DFT results

Q: What does MACE-MPA-0 (machine-learned potential) give for Zr8Ga2BC (space group P422)?
A: The formation energy per atom is -0.37 eV/atom.

Task: estimate the PBEsol+D3(BJ)-ATM result for a neutral Bi-on-U antisite in UBiTe (space group P4/nmm) (24-atom cell).
Answer: electronic density of states near the Fermi level (within about 0.4 eV) 2.047 states/eV per atom, spin polarization P close to the Fermi level 84.71 %, total spin moment ms of the cell 18.11 Bohr magnetons and maximum atom-resolved spin moment 2.413 Bohr magnetons

Experimentally, InS (Pnnm) has a = 4.451, b = 10.65, c = 3.946 Å (orthorhombic, single crystal, 275 K, single-crystal X-ray diffraction, on the paper's own axes).
Task: estimate the r2SCAN result for InS (space group Pnnm).
Answer: a-axis length 4.699 angstrom, b-axis length 10.67 angstrom and lattice constant c 3.964 angstrom

Q: What does WC give for the (101) face of SrCa2Au3 (space group P4/mmm) (film 3.4 angstroms in thickness)?
A: The electronic density of states near the Fermi level (within about 0.2 eV) is 0.656 states/eV per atom.

Task: estimate the r2SCAN+rVV10 result for the (001) face of LaScO3 (space group P2_1/m) (film 12.8 angstroms in thickness).
Answer: IP 5.53 eV

Task: estimate the BEEF-vdW result for a neutral vacancy on the Cu sublattice (VCu) (site 2 of 2) in SrCu (space group Pnma) (supercell size: 32 atoms).
Answer: electronic density of states near the Fermi level (within about 0.4 eV) 0.583 states/eV per atom

Q: What does HSE06 give for substitutional Ga on the Si site (GaSi) in GdRu2Si2 (space group I4/mmm) (25% Ga-doped)?
A: The electronic density of states near the Fermi level (within about 0.4 eV) is 0.315 states/eV per atom, the spin polarization P close to the Fermi level is 12.15 %, the total spin moment ms of the cell is 14.79 Bohr magnetons and the maximum atom-resolved spin moment is 7.208 Bohr magnetons.

Task: estimate the r2SCAN result for O substituting for P in Al2PBi (space group I-42d) (1 in 8).
Answer: a-axis length 5.879 angstrom, lattice constant c 11.46 angstrom, average bond length at the dopant site (4 nearest neighbors) 2.059 angstrom and relative change in mean atomic volume -3.290 %

Task: estimate the HSE06 result for substitutional Cr on the Zn site (CrZn) in ZnGa2O4 (space group I4_1/amd) (1-in-4 replacement).
Answer: total spin moment ms of the cell 4 Bohr magnetons and maximum atom-resolved spin moment 3.615 Bohr magnetons

Q: What does LDA give for Ni5Si2 (space group Cccm)?
A: The electronic density of states near the Fermi level (within about 0.4 eV) is 0.594 states/eV per atom.

Task: estimate the HSEsol result for PbClBr (space group Pnma).
Answer: calculated direct band gap 4.317 eV

Task: estimate the HSE12s result for Zr5Ru (space group C2/m).
Answer: electronic density of states near the Fermi level (within about 0.4 eV) 0.886 states/eV per atom